[PET-OMat-S (machine-learned potential)] Mg3PAs (space group Pmm2), biaxial ε∥ = +2%, (001) plane: volume per atom = 24.0 Å³ per atom
[PBEsol] NaMn4O8 (space group R-3m): volume per atom = 12.2 Å³ per atom
[PBEsol] MnFe5 (space group P2/m), biaxial ε∥ = -1%, (010) plane: volume per atom = 10.6 Å³ per atom
[PET-MAD-S 1.6 (machine-learned potential)] In2GaAl3N6 (space group Cm): volume per atom = 12.1 Å³ per atom
[vdW-DF-cx] cubic perovskite GeTiO3: volume per atom = 11.5 Å³ per atom
[r2SCAN] LaAlO3 (space group Imma), +1.2% biaxial strain in the (001) plane: volume per atom = 11.1 Å³ per atom; vs measured: unstrained LaAlO3 (Pm-3m): volume 11.08 Å³/atom (diffraction)
[PBE+D3(BJ)] Ga8SeS7 (space group P3m1), at 0.5 GPa: volume per atom = 21.5 Å³ per atom
[PBEsol] PbTi2SnO6 (space group P4/mmm): volume per atom = 12.0 Å³ per atom